Task: estimate the r2SCAN result for LiPbF₃ (Amm2).
Answer: bulk modulus 42 GPa

Task: estimate the r2SCAN result for BP (boron monophosphide) (P3m1).
Answer: bulk modulus 170 GPa
Experiment gives BP (diamond-like, F-43m) a bulk modulus of 174 GPa.

Task: estimate the r2SCAN result for GeSi10N12 (I-43m).
Answer: bulk modulus 195 GPa

Q: What does r2SCAN give for Nd₂O₂Se (neodymium oxyselenide) (I4/mmm)?
A: The bulk modulus is 82 GPa.

Q: What does r2SCAN give for PbLa₂F₂ (P3̄m1)?
A: The bulk modulus is 57 GPa.

Q: What does r2SCAN give for cubic LiRhO₂?
A: The bulk modulus is 133 GPa.

Task: estimate the r2SCAN result for Zn₄P₆N₁₂S (I4̄3m).
Answer: bulk modulus 165 GPa

Q: What does r2SCAN give for Ni₂Ga₂Ge (P3̄m1)?
A: The bulk modulus is 138 GPa.

Task: estimate the r2SCAN result for Sr₃Zr₂O₇ (I4/mmm).
Answer: bulk modulus 140 GPa

Q: What does r2SCAN give for Ca2GaPaO6 (P21/c)?
A: The bulk modulus is 153 GPa.

Task: estimate the r2SCAN result for double perovskite barium yttrium tantalate (Fm3̄m).
Answer: bulk modulus 151 GPa
As measured, Ba2YTaO6 (Fm-3m) has a bulk modulus of 157 GPa (powder, synchrotron X-ray diffraction in a diamond anvil cell).

Task: estimate the r2SCAN result for MgBe₂O₃ (Cmc2₁).
Answer: bulk modulus 186 GPa

Q: What does r2SCAN give for Al₃BPN₃ (P3m1)?
A: The bulk modulus is 192 GPa.

Q: What does r2SCAN give for monoclinic scandium oxide fluoride (P2₁/c)?
A: The bulk modulus is 156 GPa.

Q: What does r2SCAN give for TaMnFeSi (F4̄3m)?
A: The bulk modulus is 270 GPa.

Task: estimate the r2SCAN result for BeRh₂O₄ (Fd3̄m).
Answer: bulk modulus 220 GPa

Q: What does r2SCAN+rVV10 give for SrPd (Pm3̄m)?
A: The bulk modulus is 50 GPa.

Q: What does r2SCAN give for Rh₂BeGe (Fm3̄m)?
A: The bulk modulus is 230 GPa.

Task: estimate the r2SCAN result for MgMoN2 (P63/mmc).
Answer: bulk modulus 264 GPa

Q: What does r2SCAN give for CuBe₂O₂F (P6₃/mmc)?
A: The bulk modulus is 172 GPa.

Q: What does r2SCAN give for CoAl₃O₆ (P2)?
A: The bulk modulus is 260 GPa.

Q: What does r2SCAN give for LiBO2 (I-42d)?
A: The bulk modulus is 172 GPa.

Q: What does r2SCAN give for Ni3GaSb (P-6m2)?
A: The bulk modulus is 159 GPa.

Q: What does r2SCAN give for NbCo₂B (Cmcm)?
A: The bulk modulus is 234 GPa.

Q: What does r2SCAN give for HfGaSb (P4/nmm)?
A: The bulk modulus is 97 GPa.

Task: estimate the r2SCAN result for Ba₂YO₃F (P4/nmm).
Answer: bulk modulus 83 GPa

Q: What does r2SCAN give for anatase-type tantalum oxide nitride?
A: The bulk modulus is 222 GPa.